## CaB2C2 (I4/mcm), (103) surface
r2SCAN+rVV10 results
surface energy: 1.7 J/m²

## In3AlN4 (Cm)
r2SCAN results
bulk modulus: 154 GPa

## Al8As7Bi (F-43m)
r2SCAN+rVV10 results
magnetic moment: 0.0 μB per atom

## CaAg2Cd9 (I41/amd)
r2SCAN results
theoretical band gap: 0.0 eV

## silver tetrathiophosphate (Pmn2_1)
HSE06 results
theoretical band gap: 2.2 eV
measured: band gap = 2.43 eV (powder, diffuse reflectance)

## BaRhSn (P2_1/c)
r2SCAN results
formation energy: -0.7 eV per atom

## Tc2WZr (Fm-3m)
r2SCAN results
volume: 16 Å³ per atom

## cesium hexachlorotechnetate(IV) (Fm-3m)
r2SCAN results
shear modulus: 7 GPa
Young's modulus: 17 GPa

## Mn3SiW2 (P6_3/mmc), (10-11) face
r2SCAN results
surface energy: 2.8 J/m²

## Ho2GaSi (P21/m)
r2SCAN results
shear modulus: 62.4 GPa
Young's modulus: 151 GPa

## Fe3IrSi4 (R3)
r2SCAN+DMFT at 600 K with a fixed double counting results
magnetic ions' share of the states at the poorer edge of the gap by DMFT, taken as 0 if there is no gap or a wide band sets it: 0.00 %

## V2Mo2C3 (C2/m)
r2SCAN results
theoretical band gap: 0.0 eV

## ZnAlSbTe (R3m)
r2SCAN results
shear modulus: 29 GPa
Young's modulus: 73 GPa

## BCrO4Pb (Pnma)
HSE06 results
magnetic moment: 0.0 μB per atom

## FeSbTe (P21/c), (100) surface
r2SCAN results
work function: 4.7 eV

## Mg2Sb2Sr (P-3m1)
diffusion Monte Carlo on cohesion (with LDA's fixed nodes, against r2SCAN+rVV10) results
correction by diffusion Monte Carlo to the cohesive energy: -0.21 eV per atom

## Hf2P (I4/mcm)
r2SCAN results
volume: 18 Å³ per atom

## Sc2Te4Zr (C2/m)
rev-vdW-DF2 results
formation energy: -1.1 eV per atom

## Al2SiTe (I-42d)
HSE06 results
theoretical least direct gap: 1.58 eV
theoretical band gap with spin-orbit coupling: 1.45 eV

## CsCl-type CoTi, spin-restricted
r2SCAN results
shear modulus: 27.4 GPa
Young's modulus: 78.6 GPa
measured: CoTi (Pm-3m): shear modulus = 54 GPa, Young's modulus = 143 GPa

## Ba6Ca7H26 (C2/m)
r2SCAN results
volume: 16 Å³ per atom

## β-monocalcium silicate (P-1), (10-1) face
r2SCAN results
surface energy: 0.9 J/m²

## barium monoferrite (Cmc2_1)
HSE06 results
volume: 16 Å³ per atom
measured: volume = 15.40 Å³/atom (diffraction)

## Co2H6Y (P6/mmm)
r2SCAN results
magnetic moment: 0.0 μB per atom

## In5P3S3 (Cm)
GW (G0W0 from HSE06) results
theoretical band gap: 2.1 eV

## ZnSnAsP (Cc)
HSE06 results
theoretical band gap: 1.2 eV

## CoFe (Fd-3m)
r2SCAN results
formation energy: -0.1 eV per atom

## Pd3Pb2S2 (R-3m)
r2SCAN results
formation energy: -0.5 eV per atom

## GeI6Mn2 (P-31m)
r2SCAN with spin-orbit coupling in second variation results
orbital moment of the most magnetic atom in r2SCAN: 0.018 μB

## Cl3LiPb (Cmcm)
r2SCAN+rVV10 results
density: 4.83 g/cm³
energy above competing phases: 9 meV/atom
cohesive energy: 3.45 eV/atom

## SeTe3 (C2/m), (20-3) face
r2SCAN+rVV10 results
work function: 5.0 eV

## CrCuSe4Zr (Imma), (011) face
r2SCAN results
surface energy: 0.6 J/m²